## K2Ca(CO3)2 (R-3m)
LAK results
calculated direct band gap: 4.97 eV

## rock-salt CaTe (Fm-3m)
r2SCAN+rVV10 results
calculated direct band gap: 3.01 eV

## BaAg₂SnS₄ (I222, no. 23)
revPBE+D3 results
calculated direct band gap: 0.93 eV

## CaZnOS (P63mc), on the r2SCAN structure
QSGW results
calculated direct band gap: 5.30 eV
experiment: optical gap 4.5 eV (the peak of the host exciton's band, not its onset, at 10 K, by luminescence excitation spectroscopy, on a powder)

## InI (Cmcm, no. 63)
r2SCAN, corrected for spin-orbit coupling results
calculated direct band gap: 1.54 eV

## α-WCl₆
B3LYP results
remark: it relaxed far from the starting structure
calculated direct band gap: 3.48 eV

## gamma-Ag₂WO₄
r2SCAN0 results
calculated direct band gap: 4.43 eV
experiment: band gap 3.21 eV (powder, diffuse reflectance)

## rhombohedral S
optB86b-vdW results
calculated direct band gap: 1.95 eV

## CaV2O6 (C2/m), on the r2SCAN structure
DD-RSH-CAM results
calculated direct band gap: 6.44 eV

## orthorhombic YFeO3 (Pnma)
B3LYP results
calculated direct band gap: 3.54 eV
experiment: band gap 2.6 eV (n-type)

## alpha-GeTe
SCAN results
calculated direct band gap: 0.51 eV

## Cs₂CO₃ (P2₁/c, no. 14)
r²SCAN results
calculated direct band gap: 3.88 eV